Crystal; Space group; Theory; Result; expt.
BP4S3Br3; P21/m, monoclinic; r²SCAN+rVV10 shifted to the HSE06 gap; "real part of the refractive index at 589 nm with the electric field 6° off the a axis 2.24; real part of the refractive index for E ∥ b at 589 nm 2.26; refractive index at 589 nm for light polarized nearly perpendicular to the ab plane 2.42"; -
ZnLi10P4S16; P1, triclinic; r²SCAN shifted to the HSE06 gap; "real part of the refractive index at 589 nm with the electric field 49° off the b axis 2.14; refractive index (589 nm, 44° from c) 2.15; real part of the refractive index at 589 nm with the electric field 39° off the a axis 2.16"; -
PI3; P-31m; r²SCAN+rVV10 shifted to the HSE06 gap; "index of refraction at 589 nm for light polarized perpendicular to the c-axis 4.13; refractive index along the c axis at 589 nm 3.52"; -
NiGeTaO6; P42nm, tetragonal; r²SCAN+U shifted to the HSE06 gap; "index of refraction at 589 nm for light polarized perpendicular to the c-axis 3.18; refractive index along the c axis at 589 nm 2.72"; -
spodiosite-type Ca2PO4Cl; -; r²SCAN shifted to the HSE06 gap; "refractive index at 589 nm for light polarized along a 1.71; real part of the refractive index for E ∥ b at 589 nm 1.70; refractive index along the c axis at 589 nm 1.72"; refractive index 1.67 (at 589 nm, greatest principal value), refractive index 1.665 (chlor-spodiosite, at 589 nm, middle principal value)
Y2ZnTiO6; P21/c; r²SCAN shifted to the HSE06 gap; "refractive index (589 nm, 15° from c) 2.11; real part of the refractive index at 589 nm with the electric field 19° off the a axis 2.15; real part of the refractive index for E ∥ b at 589 nm 2.17"; -
InAuF6; P41212, tetragonal; r²SCAN shifted to the HSE06 gap; "index of refraction at 589 nm for light polarized perpendicular to the c-axis 1.65; refractive index along the c axis at 589 nm 1.74"; -
RhBa3O6; C2/m, monoclinic; r²SCAN shifted to the HSE06 gap; "real part of the refractive index at 589 nm with the electric field 29° off the b axis 2.89; real part of the refractive index at 589 nm with the electric field 35° off the a axis 3.31; refractive index (589 nm, 16° from c) 3.28"; -
VTlK2Te4; I-42m, tetragonal; r²SCAN+rVV10 shifted to the HSE06 gap; "index of refraction at 589 nm for light polarized perpendicular to the c-axis 3.41; refractive index along the c axis at 589 nm 5.97"; -
WN2; P6422; r²SCAN shifted to the HSE06 gap; "index of refraction at 589 nm for light polarized perpendicular to the c-axis 3.76; refractive index along the c axis at 589 nm 4.01"; -
RbPuO5As; C2/c, monoclinic; r²SCAN shifted to the HSE06 gap; "refractive index n at 589 nm for polarisation normal to (100) 1.75; real part of the refractive index for E ∥ b at 589 nm 1.80; refractive index along the c axis at 589 nm 2.16"; -
C26H18I2N2Pd; P-1, triclinic; r²SCAN+rVV10 shifted to the HSE06 gap; "real part of the refractive index at 589 nm with the electric field 29° off the b axis 2.00; refractive index (589 nm, 41° from c) 2.21; real part of the refractive index at 589 nm with the electric field 40° off the a axis 2.48"; -
RaLi4B2N4; C2/c, monoclinic; r²SCAN shifted to the HSE06 gap; "refractive index (589 nm, 26° from c) 1.96; real part of the refractive index for E ∥ b at 589 nm 2.10; real part of the refractive index at 589 nm with the electric field 10° off the a axis 2.12"; -
C8H12CdN8O4; P21/c, monoclinic; r²SCAN+rVV10 shifted to the HSE06 gap; "real part of the refractive index at 589 nm with the electric field 33° off the a axis 1.64; real part of the refractive index for E ∥ b at 589 nm 1.77; refractive index (589 nm, 20° from c) 2.06"; -
Ag3PO4; I-42m; r²SCAN shifted to the HSE06 gap; "index of refraction at 589 nm for light polarized perpendicular to the c-axis 1.99; refractive index along the c axis at 589 nm 1.98"; "Ag3PO4 (P-43n): refractive index 1.975 (powder, at 589 nm, grain immersion in index oils); Ag3PO4 (cubic H2_1, P-43n): refractive index 1.975 (at 589 nm)"
Na2TbPuTe4; P2/m; r²SCAN+rVV10 shifted to the HSE06 gap; "refractive index along c* at a wavelength of 589 nm 2.65; real part of the refractive index for E ∥ b at 589 nm 2.80; refractive index at 589 nm for light polarized along a 3.01"; -
Mg2CaI6; C2/m, monoclinic; r²SCAN+rVV10 shifted to the HSE06 gap; "real part of the refractive index at 589 nm with the electric field 33° off the a axis 2.05; real part of the refractive index for E ∥ b at 589 nm 2.09; refractive index (589 nm, 48° from c) 2.09"; -
TmYO2(OH)2; Pm; r²SCAN shifted to the HSE06 gap; "refractive index along c* at a wavelength of 589 nm 1.82; real part of the refractive index for E ∥ b at 589 nm 1.86; refractive index at 589 nm for light polarized along a 1.86"; -
Pb2BaP2; R-3m, rhombohedral; r²SCAN+rVV10 shifted to the HSE06 gap; "index of refraction at 589 nm for light polarized perpendicular to the c-axis 4.61; refractive index along the c axis at 589 nm 3.78"; -
HfLiON; P4/mmm, tetragonal; r²SCAN shifted to the HSE06 gap; "index of refraction at 589 nm for light polarized perpendicular to the c-axis 2.17; refractive index along the c axis at 589 nm 2.32"; -
C16H15N2O3P; P-1; r²SCAN+rVV10 shifted to the HSE06 gap; "real part of the refractive index at 589 nm with the electric field 44° off the b axis 1.62; real part of the refractive index at 589 nm with the electric field 50° off the b axis 1.87; real part of the refractive index at 589 nm with the electric field 34° off the a axis 2.01"; -
C12H12ClCuN4O4S4; P-1, triclinic; r²SCAN+rVV10 shifted to the HSE06 gap; "real part of the refractive index at 589 nm with the electric field 34° off the a axis 1.90; real part of the refractive index at 589 nm with the electric field 33° off the b axis 1.92; refractive index along c* at a wavelength of 589 nm 2.20"; -
KH2Br; Pmmn, orthorhombic; r²SCAN+rVV10 shifted to the HSE06 gap; "refractive index at 589 nm for light polarized along a 1.55; real part of the refractive index for E ∥ b at 589 nm 1.59; refractive index along the c axis at 589 nm 1.55"; -
Ho2OSeF2; P63/m, hexagonal; r²SCAN shifted to the HSE06 gap; "index of refraction at 589 nm for light polarized perpendicular to the c-axis 2.14; refractive index along the c axis at 589 nm 2.27"; -